DFT results

formula, symmetry, theory, volume [Å³ per atom], measured
tetragonal BaIrRhSi2, I-4m2, r2SCAN meta-GGA, 20.6, -
monoclinic AtPoRh, C2/m, r2SCAN+D3(BJ), 29.7, -
triclinic Bi2BrI5, P1, rVV10, 41.8, -
monoclinic Ca6GeSi3Sr2, Pm, HSE06 hybrid DFT, 29.3, -
CaPt2GaSi, P4/nmm, PET-MAD-S 1.6 (machine-learned potential), 18.2, -
W3SeS, Cmcm, rVV10, 18.1, -
orthorhombic CGeTi3, Cmcm, r2SCAN+SOC, 13.8, -
cubic GaIn8Pt3, Pm-3m, DFT (PBEsol), 22.0, -
orthorhombic GaO, Immm, DFT (PBEsol), 13.4, -
Pb4SnS5, C2/m, r2SCAN+rVV10, 25.8, -
arsenopyrite-type AsFeTe, -, SevenNet-l3i5 (machine-learned potential), 18.3, -
tetragonal GaNbO4, I41md, DFT (PBEsol), 10.9, GaNbO4 (C2): volume 12.59 Å³/atom (diffraction)
tetragonal AgPRuSr, P4/nmm, MACE-MPA-0 (machine-learned potential), 22.4, -
tetragonal Mo4Pd4Ti3V, I4mm, r2SCAN+SOC, 15.3, -
tetragonal Au3Pt, I4/mmm, r2SCAN meta-GGA, 16.9, -
monoclinic FePSe, P21/c, DFT (PBEsol), 14.0, -